Calculated properties

crystal; space group; case; functional; remark; magnetic moment [Bohr magnetons per atom]; measured
Hf9MoMn3P; P63/mmc; -; DFT-PBE; -; 0.0; -
K2LiOs2O6; #148; at the lattice parameters of Rb2LiOs2O6; DFT-PBE; -; 0.1; -
Mn2VSbTe5; -; atomically thin sheet; DFT-PBE; -; 1.3; -
RbMnV2O7; P2/c; -; DFT-r2SCAN; -; 0.4; -
calcite-type VBO3; R-3c; -; DFT-HSE06; -; 0.4; saturation moment per atom = 0.362 μB (single crystal, static magnetisation)
spinel CdCr2O4; -; ferromagnetic order; DFT-PBEsol; -; 0.9; -
Hf2CoPt3Si4; C222; -; LAK; -; 0.1; -
InGaCuO4; #160; -; DFT-r2SCAN; -; 0.1; -
Zr2FeSe2S2; #8; ε_biax = -1% in the (001) plane; DFT (LDA); -; 0.3; -
cubic NiO; -; -; AM05; not the ground state; 0.1; -
Sr2NiCoO6; #123; -; DFT-PBE; -; 0.4; -
CdMnSe2; #8; ε_biax = +1.6% in the (010) plane; DFT (LDA); -; 0.0; -
Ni3Sb; #166; at the lattice parameters of Ni3Ru; DFT-PBEsol; -; 0.2; -
EuB2Si2; #140; -; PBE+U; -; 0.0; -
V2TaNbO8; C2/m; +1.5% uniaxial strain along [100]; DFT-PBE; -; 0.3; -
Bi2FeAlO6; C2/m; -; DFT-PBE; doubtful; 0.2; -
Mn3Ni3Sn2; Amm2; +1.2% biaxial strain in the (001) plane; DFT-PBEsol; -; 0.9; unstrained Ni1.5Mn1.5Sn (alloy, Fm-3m): saturation moment per atom = 1 μB (3 K, SQUID M(H) extrapolated from 7 T to zero field)
hexagonal SrMnO3; #194; +2.4% axial strain in the [1-100] direction; DFT-PBE; not the ground state; 0.6; -
EuFe2PAs; #107; -0.8% axial strain in the [100] direction; DFT-PBE; -; 1.4; -
CoAg2Cu; #10; ε_biax = -0.8% in the (010) plane; optB88-vdW; -; 0.3; -
RuCoNi2; #216; -; revPBE; -; 1.1; -
KLaRu2O6; I-42m; +1.5% biaxial strain in the (001) plane, other dimensions held; DFT-r2SCAN; -; 0.4; -
HfCrC; #156; at the lattice parameters of HfMoC; revPBE; -; 0.5; -
Fe2CoNi; #119; -; DFT-PBE; -; 1.8; -
W2Re2SeTe7; #156; -; DFT-PBEsol; -; 0.1; -
VPbAs2Cl2; #10; at a pressure of 0.5 GPa; DFT (LDA); -; 0.1; -
CdMn3Se4; #156; ε_biax = +1.6% in the (0001) plane; DFT-PBE; -; 1.9; -
Mn3Al; #139; ε_biax = -2% in the (001) plane; DFT-PBE; -; 0.4; -
CoAl; R-3m; -; DFT-PBEsol; -; 0.4; -
In2MnGeTe5; P3m1; -; HSE03; -; 0.6; -
YCo4Ge6; #121; -; DFT-PBE; -; 0.0; -
FeScO3; R32; -; DFT-PBEsol; -; 0.0; -